Simulation summary

Crystal; Space group; Case; Method; Remark; Result; experiment
MnIn₂SnO₆; R3, no. 146; +3% isotropic strain within the (101̄0) plane; TPSS; -; "density of states within about 0.2 eV of the Fermi level 0.182 states/eV per atom; spin polarisation near the Fermi level 95.69 %; largest spin moment on one atom 4.429 μB"; -
IrNi₅; P6̄2m, no. 189; -; MACE-MPA-0 (machine-learned potential); -; volume 11.6 Å³ per atom; -
La2Lu2In2O; I4/mmm; -; GGA-PBEsol; -; formation energy -1.20 eV per atom; -
Sr2Pd4ZnPb3; P-4m2; -; r²SCAN; -; volume 23.8 Å³ per atom; -
Ti₂Fe₃Al; P4/mmm, no. 123; uniaxial strain ε = +1% along [001]; GGA-PBEsol; -; "density of states within about 0.2 eV of the Fermi level 0.969 states/eV per atom; energy relative to the unstrained cell 1.002 meV/atom; uniaxial stress, positive in tension 3.018 GPa"; -
HgMg3S4; R3m; -; PET-OMat-S (machine-learned potential); without LO-TO splitting; highest zone-center phonon 378 cm⁻¹; -
CdCuZn₂Se₄; I4̄2m, no. 121; -; PET-OMat-S (machine-learned potential); -; bulk modulus 54 GPa; -
AgAuZnSiS₄; I4̄, no. 82; -; MN15; -; calculated smallest direct gap 3.630 eV; -
LiP₃O₈; C2/m, no. 12; -; SevenNet-0 (machine-learned potential); -; formation energy -2.03 eV per atom; -
Rb₂KAu₃Bi₂; R3̄m, no. 166; -; SOGGA; -; electron effective mass 0.20 electron masses; -
YTi₂BiO₆; I4mm, no. 107; -; r²SCAN; -; volume 15.7 Å³ per atom; -
CH3BCl5NSi; P21/m; -; MACE-MPA-0+D3(BJ) (machine-learned potential); -; volume 18.8 Å³ per atom; volume = 18.13 Å³/atom (100 K, diffraction)
Co₄Fe; R3̄m, no. 166; -; GGA-PBEsol; -; volume 10.6 Å³ per atom; -
ordered Mg₀.₂Hg₀.₄Zn₀.₄Te; C222₁, no. 20; -; r²SCAN; -; "hole mass (harmonic mean over directions) 0.191 m_e; energy relative to the I-4m2 order -0.277 meV/atom"; -
ordered In₀.₂₅Al₀.₇₅Sb₀.₇₅As₀.₂₅; P3m1, no. 156; +1% isotropic strain within the (112̄0) plane; CAM-B3LYP; -; "calculated smallest direct gap 2.772 eV; energy relative to the unstrained cell 1.534 meV/atom; mean in-plane stress, positive in tension 1.244 GPa"; -
Sc₃MoN₄; P2/c, no. 13; -; LDA; -; density of states within about 0.4 eV of the Fermi level 0.207 states/eV per atom; -
BrI; F4̄3m, no. 216; -; LDA; doubtful: it includes the strain energy of another functional's geometry; energy relative to the Cmcm structure 651.7 meV/atom; -
Fe₃Ir₈; C2/m, no. 12; [001]–[010] shear strain: +2.25%; HSE; -; magnetic moment 0.97 μB per atom; -
Hf₂ZrN; Cmmm, no. 65; -; MS1; -; "density of states within about 0.2 eV of the Fermi level 0.402 states/eV per atom; mean Fermi velocity 4.388 10⁵ m/s"; -
RaSrBiSbO₆; F4̄3m, no. 216; -; HSE; -; volume 15.7 Å³ per atom; -
In₂ScB₂N₅; R3m, no. 160; keeping the In₂GaB₂N₅ lattice; r²SCAN; -; calculated smallest direct gap 1.455 eV; -
CH₃N₃O₂Se; P1̄, no. 2; under 2 GPa pressure; rVV10; -; volume 10.8 Å³ per atom; -
ordered SnS₀.₆Se₁.₂Te₀.₂; P3m1, no. 156; keeping the Pt₅S₃Se₆Te lattice; rev-vdW-DF2; -; "mean distance to the nearest neighbour 2.639 Å; mean distance from the Sn site to its 6 nearest neighbours 2.652 Å"; -
Cu₅SnSi; P4/mmm, no. 123; -; GGA-PBEsol; -; volume 13.7 Å³ per atom; -
SrPd₃B; Imma, no. 74; -; r²SCAN; -; "density of states within about 0.2 eV of the Fermi level 0.275 states/eV per atom; shear modulus (Hill average) 35.78 GPa; Young's modulus (Hill average) 95.21 GPa; Poisson's ratio (Hill average) 0.330; longitudinal speed of sound in a polycrystal 4.311 km/s; transverse speed of sound in a polycrystal 2.170 km/s"; -
Ru₆Co₄CuNi; P3m1, no. 156; -; r2SCAN+rVV10; -; magnetic moment 0.69 μB per atom; -
InSiTe₃; -; 2D form, both in-plane lattice constants changed by -1.5%; r²SCAN; -; electron effective mass 0.35 electron masses; -
CaIr₂Pb₇; I4/mmm, no. 139; keeping the CaIr₂In₇ lattice; rev-vdW-DF2; -; density of states within about 0.2 eV of the Fermi level 0.437 states/eV per atom; -
Co₄Cu₃Al; Cm, no. 8; -; GGA-PBEsol; -; "reflectance at 589 nm 65.89 %; refractive index at 589 nm 2.511; extinction coefficient at 589 nm 4.138; refractive index at 193 nm 1.277; extinction coefficient at 193 nm 2.068"; -
HfZrPtS₆; P3m1, no. 156; -; rev-vdW-DF2; -; electron effective mass 0.59 electron masses; -
SrCaSnP₂; Cmc2₁, no. 36; -; r²SCAN; -; formation energy -0.95 eV per atom; -
InGeP; Cm; -; optB86b-vdW; -; density of states within about 0.2 eV of the Fermi level 0.377 states/eV per atom; -